First-principles data

According to EAM (force field), W₃Ag in Fm3̄m (remark: doubtful: the cell is unstable against strain in DFT) has a speed of sound (longitudinal, polycrystalline) of 5.106 km/s, a S-wave velocity of the polycrystalline material of 2.582 km/s and an elastic Debye temperature θD of 337.5 K.
According to MACE-MPA-0 (machine-learned potential), C15 Ni₂Lu has a speed of sound (longitudinal, polycrystalline) of 4.084 km/s, a S-wave velocity of the polycrystalline material of 2.129 km/s and an elastic Debye temperature θD of 288.9 K. As measured, Ni2Lu (F-43m) has a Debye temperature of 278 K (polycrystal, calorimetric, Cp/T against T² below 4 K).